Calculated properties

Calculations on Pd3Ru2NiSi3 (space group #6) with PBEsol yield a theoretical density of 9.255 g/cm3, a mean nearest-neighbour (NN) spacing of 2.347 Å, a lattice parameter along the a axis of 6.077 Å, a cell parameter along the b axis of 3.708 Å, a unit cell dimension c of 6.092 Å and a cell angle beta (conventional cell) of 119.8 deg.
With mBJ, we obtain for α-GaN a calculated bandgap energy of 3.1 eV. Experimentally, it has a band gap of 3.39 eV (bulk).
Calculations on a two-dimensional (2D) nanosheet of Pb2SSe with PBEsol (remark: doubtful) yield an IP of 4.3 eV.
Calculations on ZrS2 (space group P21/c) with GFN1-xTB (tight binding) yield a cell volume per atom of 21 Å³ per atom.
Calculations on GaVO4 (space group Pmc21) (-2% biaxial strain in the (001) plane) with PBE yield a lattice parameter along the a axis of 2.826 Å, a cell parameter along the b axis of 4.795 Å, a unit cell dimension c of 9.956 Å, a theoretical density of 4.546 g/cm3, a mean nearest-neighbour (NN) spacing of 1.871 Å and a shortest O–neighbor distance in the first coordination shell of 1.807 Å.
Calculations on Mn2CoAgSb2 (space group R3m) with PBE yield a theoretical density of 7.539 g/cm3, a mean nearest-neighbour (NN) spacing of 2.537 Å, a lattice parameter along the a axis of 4.288 Å, a unit cell dimension c of 21.58 Å and an average nearest-neighbor distance at the 8-coordinate Ag site of 2.753 Å.
With PBEsol, we obtain for Ni3Fe (space group #10) a shortest Ni–X distance (X any atom) of 2.413 Å.
Calculations on MnCoNi6 (space group #123) with PBEsol yield a lattice parameter along the a axis of 3.486 Å, a unit cell dimension c of 7.007 Å, a theoretical density of 9.091 g/cm3 and a mean nearest-neighbour (NN) spacing of 2.449 Å.
Calculations on L12 Pt3In (space group #221) with r²SCAN yield a DOS near E_F (about ±0.2 eV) of 0.730 states/eV per atom, an average v_F of 4.099 10⁵ m/s, a VRH shear modulus G of 71.10 GPa, a Young's modulus (Voigt–Reuss–Hill average) of 192.6 GPa, a C11 of 287.8 GPa and a C12 of 186.8 GPa.
Calculations on VSSe (space group #187) (+2% biaxial strain parallel to (0001)) with r²SCAN+rVV10 yield a DOS near E_F (about ±0.2 eV) of 0.211 states/eV per atom, a spin polarization P close to the Fermi level of 0.46 % and a largest local magnetic moment (spin contribution) of 1.094 Bohr magnetons.
Calculations on TaWC2 (space group #123) with PET-OMat-S (machine-learned potential) yield an E_form of -0.2 eV atom⁻¹.
With revTPSS, we obtain for zinc-blende InSb (space group F-43m) an E_form of 0.0 eV atom⁻¹. When InSb (F-43m) is measured, the formation enthalpy is -30.5 kJ/mol (298.15 K).
Calculations on GeSb2S4 (space group #119) with LDA yield a cell volume per atom of 22 Å³ per atom.
Calculations on NaAuF4 (space group #140) (+1% biaxial strain parallel to (110)) with PBEsol yield an elastic strain energy of 0.614 meV atom⁻¹ and an average in-plane stress (σ_xx + σ_yy)/2 (tensile > 0) of 0.674 GPa.
With PBEsol, we obtain for Li2NbSe2 (space group #115) (+1.6% biaxial strain parallel to (001)) a cell volume per atom of 20 Å³ per atom.
With PBE, we obtain for rock-salt BaTe (space group Fm-3m) a calculated min. direct gap of 1.988 eV.
With r²SCAN+rVV10, we obtain for a two-dimensional (2D) nanosheet of MgTiO3 a directionally averaged hole effective mass (harmonic mean) of 1.961 mₑ and an in-plane ⟨Y_2D⟩ of 112.9 N/m.
Calculations on quartz (SiO2) (space group #154) with PBE0 yield a calculated min. direct gap of 8.630 eV. Experimentally, SiO2 (P42/mnm) has an optical gap of 8.75 eV (single crystal, 290 K, optical absorption threshold).
With PBE+D3(BJ), we obtain for BiTaSe4 (space group #8) (+2% (100) biaxial strain, out-of-plane dimension fixed) a mean nearest-neighbour (NN) spacing of 2.633 Å, a shortest Se–neighbor distance in the first coordination shell of 2.500 Å and a longest Se bond length in the first coordination shell of 2.967 Å.
With rVV10, we obtain for TiMoSe4 (space group #10) a cell volume per atom of 22 Å³ per atom.
With PBE, we obtain for CoNiSi4 (space group P4/mmm) (-0.75% uniaxial strain along [100]) a cell volume per atom of 13 Å³ per atom.
Calculations on SiSn (space group #156) with PBE (remark: doubtful: it includes the strain energy of another functional's geometry) yield an E_form of 0.2 eV atom⁻¹.
With r²SCAN+rVV10, we obtain for BN (space group #194) (+1% biaxial strain parallel to (0001)) a min. optical phonon freq. at Γ (imag. as negative) of 30.67 cm⁻¹.
Calculations on InPbI3 (space group Cmcm) with PET-MAD-S 1.6 (machine-learned potential) (remark: without LO-TO splitting) yield a highest phonon wavenumber at q = 0 (without LO–TO splitting) of 104 cm⁻¹.